PET-MAD-S 1.6 (machine-learned potential) run on ordered Sc0.5Al0.5YN2 (space group R-3m, rhombohedral) (remark: without LO-TO splitting) finished: highest phonon wavenumber at q = 0 (without LO–TO splitting) = 662 1/cm
SevenNet-0 (machine-learned potential) run on ordered Hf2In0.5Ga0.5N (space group P-6m2, hexagonal) finished: elastic stiffness coefficient c44 = 43.93 GPa, isotropic Poisson ratio (VRH) = 0.351, polycrystalline P-wave velocity = 4.226 km/s, polycrystalline transverse sound velocity = 2.024 km/s, Debye temperature from elastic constants = 266.8 K
PBEsol run on ordered Al0.5In0.5P0.25As0.25Sb0.5 (space group Fmm2, orthorhombic) (remark: doubtful: the gap is so narrow that the bands may be inverted) finished: effective mass of electrons = 0.06 m_e
r2SCAN run on L10 MnIr (space group P4/mmm, tetragonal), under uniaxial strain of +1.5% in the [001] direction finished: lattice constant a = 2.748 angstrom, unit cell dimension c = 3.636 angstrom, density ρ = 14.95 g/cm3, average nearest-neighbour interatomic distance = 2.661 angstrom, d_min(Mn–first shell) = 2.661 angstrom, longest center-to-vertex distance in the Mn coordination polyhedron = 2.748 angstrom; vs experiment: unstrained MnIr (P4/mmm): a = 2.726, c = 3.643 Å (diffraction)
SevenNet-l3i5 (machine-learned potential) run on SrMgAgSn2 (space group I-4m2), -1.5% uniaxial strain along [001] finished: energy difference ΔE with respect to the unstrained lattice = 0.652 meV/atom, σ (uniaxial, tension positive) = -0.527 GPa
HSE06 run on CuCaTeF (space group P4/nmm, tetragonal), +0.75% (001) biaxial strain finished: calculated lowest direct band-gap energy E_dir = 2.627 eV, energy difference ΔE with respect to the unstrained lattice = 0.636 meV/atom, ⟨σ∥⟩ (tension positive) = 0.703 GPa
BEEF-vdW run on ordered NaGaS0.5Se1.5 (space group R3m, rhombohedral) finished: mean atomic volume = 27.5 Å³ per atom
optB88-vdW run on AuMo4C2As (space group P-6m2, hexagonal) finished: DOS within ~0.2 eV of EF = 0.627 states/eV per atom
r2SCAN run on BaMgAg2V2O8 (space group P-3) (remark: without LO-TO splitting) finished: highest phonon wavenumber at q = 0 (without LO–TO splitting) = 877 1/cm
PBEsol run on LaAu2ZnGa intermetallic (space group F222, orthorhombic) finished: lattice constant a = 6.088 angstrom, lattice constant b = 6.095 angstrom, density ρ = 10.82 g/cm3, average nearest-neighbour interatomic distance = 2.727 angstrom, mean Ga–neighbor distance (4 nearest neighbors) = 2.576 angstrom
SevenNet-0 (machine-learned potential) run on ordered Hf0.5Ti0.5N (space group P-3m1, trigonal) finished: modulus of rigidity (Hill average) = 118.5 GPa, modulus of elasticity (Hill average) = 311.3 GPa, elastic stiffness coefficient c11 = 417.2 GPa, elastic stiffness coefficient c12 = 205.0 GPa, elastic stiffness coefficient c13 = 186.7 GPa, elastic stiffness coefficient c33 = 532.7 GPa
PBEsol+U+D3(BJ)-ATM run on sphalerite (ZnS), under uniaxial strain of +2% in the [001] direction finished: energy difference ΔE with respect to the unstrained lattice = 1.379 meV/atom, σ (uniaxial, tension positive) = 1.190 GPa
r2SCAN run on hafnium molybdenum nickel silicide HfMoNiSi2 (space group I-4m2, tetragonal) finished: density ρ = 8.632 g/cm3, average nearest-neighbour interatomic distance = 2.458 angstrom, lattice constant a = 3.777 angstrom, unit cell dimension c = 10.50 angstrom, mean bond length between the Mo site and its 4 nearest neighbours = 2.398 angstrom
DD-RSH-CAM run on ordered Mg0.4Zn0.6S0.8Se0.2 (space group Imm2, orthorhombic) finished: calculated lowest direct band-gap energy E_dir = 4.067 eV
HSE06 run on MoIn4 intermetallic (space group Im-3m, cubic) finished: calculated bandgap energy = 0.00 eV
HISS+SOC run on ordered Mg1.5Zn0.5CuSi (space group P3m1, trigonal) finished: mean atomic volume = 16.6 Å³ per atom